r2SCAN+D3(BJ) run on IMg2P [R3m, #160] finished: volume = 29 Å³ per atom
DFT (PBE) run on PdPtCu6 [Fm-3m] finished: volume = 13 Å³ per atom
DFT (PBEsol) run on BrGa2N [R3m, #160], at 1 GPa finished: volume = 19 Å³ per atom
DFT (PBE) run on AlIn3O6 (aluminum indium oxide) [R3, #146] finished: volume = 12 Å³ per atom
optB88-vdW run on GeSi3O8 [C2] finished: volume = 13 Å³ per atom
PET-OMAD-S (machine-learned potential) run on ZrWO5 (zirconium tungsten oxide) [I4mm, #107] finished: volume = 19 Å³ per atom
r2SCAN meta-GGA run on Ba2Ni5Ge4 (barium nickel germanide) [C2/m, #12] finished: volume = 19 Å³ per atom
optB88-vdW run on Ca-La-Sn compound Ca3La3Sn2 [Pmmm, #47], -3% biaxial strain in the (001) plane finished: volume = 32 Å³ per atom
SevenNet-l3i5+D3(BJ) (machine-learned potential) run on mercury sulfide [P63mc, #186], -1.5% biaxial strain in the (10-10) plane finished: volume = 26 Å³ per atom [expt.: unstrained HgS (F-43m): volume 25.05 Å³/atom (diffraction)]
PET-OMat-S (machine-learned potential) run on Pd-Pt compound PdPt2 [P-3m1, #164] finished: volume = 15 Å³ per atom
r2SCAN meta-GGA run on CuPt-ordered GaInSb2 finished: volume = 32 Å³ per atom
SevenNet-0 (machine-learned potential) run on Ga3AlO6 (gallium aluminum oxide) [Cm, #8] finished: volume = 11 Å³ per atom
PET-OMat-S (machine-learned potential) run on AlBNP [P3m1, #156], -1% biaxial strain in the (0001) plane finished: volume = 11 Å³ per atom
SevenNet-0 (machine-learned potential) run on NiAs-type CuSn, at 6 GPa finished: volume = 18 Å³ per atom [expt.: CuSn (P63/mmc) at ambient pressure: volume 19.33 Å³/atom (diffraction)]
rSCAN run on rock-salt strontium telluride [Fm-3m, #225], -1.2% uniaxial strain along [001] finished: volume = 37 Å³ per atom
PET-MAD-S 1.6 (machine-learned potential) run on Y4Al4Ge3Si [Amm2] finished: volume = 20 Å³ per atom